1. In3Ga3P5As (P3m1): DFT (PBEsol) (remark: without LO-TO splitting) top zone-centre optical mode 367 cm⁻¹
2. tetragonal CaSiZn (P4/nmm, no. 129): DFT (LDA) (remark: without LO-TO splitting) top zone-centre optical mode 290 cm⁻¹
3. triclinic S2Se (P1, no. 1): r2SCAN+D3(BJ) lowest Γ-point phonon frequency excluding acoustic modes (imaginary reported as negative) 33.58 cm⁻¹
4. tetragonal CdMnSn (P4/nmm, no. 129): rVV10 (remark: not the ground state) magnetization M 0.00 Bohr magnetons per atom
5. AlB2-type B2Ta (P6/mmm, no. 191): r2SCAN+rVV10 volume 9.1 Å³ per atom; vs experimental value: volume = 8.90 Å³/atom (diffraction)
6. orthorhombic Cu2GeS2Se (Imm2, no. 44): hybrid DFT (HSE06) (remark: without LO-TO splitting) top zone-centre optical mode 412 cm⁻¹
7. orthorhombic AlAsGa3P3 (Amm2, no. 38): PET-OMAD-S (machine-learned potential) volume 20.8 Å³ per atom
8. chalcopyrite AgGaTe2, +1.5% biaxial strain in the (110) plane: hybrid DFT (HSE06) (remark: without LO-TO splitting) top zone-centre optical mode 200 cm⁻¹
9. tetragonal MgScTi (I4mm, no. 107): LAK density of states N(E) averaged over approximately EF ± 0.2 eV 0.655 states/eV per atom, mean Fermi speed 3.074 10⁵ m/s
10. rhombohedral MgSe3Ti (R-3, no. 148): DFT (PBEsol) isotropic shear modulus μ (Hill approximation) 27.34 GPa, isotropic Young's modulus in the Voigt–Reuss–Hill (VRH) scheme 71.87 GPa, elastic modulus C11 103.1 GPa, elastic modulus C12 44.29 GPa, elastic modulus C13 46.57 GPa
11. orthorhombic Cd2Hg2SeTe3 (Pmm2, no. 25): DFT (LDA) isotropic shear modulus μ (Hill approximation) 14.80 GPa, isotropic Young's modulus in the Voigt–Reuss–Hill (VRH) scheme 40.33 GPa, Poisson's ratio (Voigt–Reuss–Hill average) 0.362, longitudinal sound velocity vl (polycrystalline) 3.100 km/s, polycrystalline shear wave velocity 1.440 km/s, elastic Debye temperature θD 152.7 K
12. GeZr2O6 (Cm): DFT (r2SCAN) a-axis length 14.64 angstrom, b 3.153 angstrom, lattice constant c 4.872 angstrom, volumetric mass density 5.184 g cm⁻³, average distance from each atom to its closest neighbor 1.981 angstrom, interaxial angle β in the conventional cell 90.44 deg